DFT results

YLuAu$_{6}$ (Pmm2), -0.75% uniaxial deformation along [001] | DFT-HSE06 | computed band-gap energy 0.00 eV
Pb$_{4}$Rh$_{2}$Au$_{2}$CN (I4/mmm) | DFT-r2SCAN | mass density 11.56 g/cc | mean nearest-neighbour (NN) spacing 2.405 angstrom | cell length a 7.388 angstrom | cell parameter along the c axis 7.657 angstrom | average distance from the Pb site to its 2 nearest neighbors 2.612 angstrom
AlN (Fm-3m), -2% uniaxial strain along [110] | rSCAN | atomic volume 8.1 Å3/atom; vs observed: unstrained AlN (P63mc): volume 10.43 Å³/atom (diffraction)
Nb$_{3}$Pt$_{2}$ (P6$_{3}$/mmc), in the unit cell of Mo$_{3}$Pt$_{2}$ | rMS-RPBEl | mean density of states in a window of roughly ±0.2 eV centred on E$_{F}$ 0.763 states/eV per atom
ordered TiCoSi$_{0.5}$Ge$_{0.5}$ (Pmc2$_{1}$), 67% unlike-species pairs, Pmc21 ordering | PET-OMat-S (machine-learned potential) | atomic volume 13.5 Å3/atom
Sc3As2Se (P-3m1) | WC | computed band-gap energy 0.00 eV
H8TiN2F6 (P-3m1), at 1 GPa | r2SCAN+D3(BJ) | threshold energy for strong absorption (10 per micrometer) 5.598 eV | reflectivity at 589 nm 5.483 % | RI at 589 nm 1.611 | Im(ñ) at 589 nm 0.000 | RI at 193 nm 1.438 | Im(ñ) at 193 nm 1.171
CdAs2 (Pna21) | DFT-HSE06 (remark: doubtful) | hole effective mass (harmonic mean over directions) 0.594 mₑ; vs observed: CdAs2 (tetragonal, I4122): hole mass 0.094 m_e (single crystal, longitudinal, cyclotron resonance)
Ni$_{3}$Fe$_{2}$Co (Cm) | MEAM (force field) | atomic volume 11.4 Å3/atom
POI$_{3}$ (Pmn2$_{1}$), +0.5% uniaxial deformation along [001] | rev-vdW-DF2 | ΔE vs. the undeformed cell -0.007 meV atom⁻¹ | applied uniaxial stress (σ > 0 for tension) 0.036 GPa
MgScAl6 (P4/mmm), +0.5% biaxial strain in the (001) plane | revTPSS | atomic volume 17.3 Å3/atom
ordered In$_{0.25}$Al$_{0.75}$Sb$_{0.625}$As$_{0.375}$ (P3m1), (0001) plane strained biaxially by -0.5% | DFT-r2SCAN | threshold energy for strong absorption (10 per micrometer) 2.490 eV | reflectivity at 589 nm 33.82 % | RI at 589 nm 3.767 | Im(ñ) at 589 nm 0.208 | RI at 193 nm 1.075 | Im(ñ) at 193 nm 2.395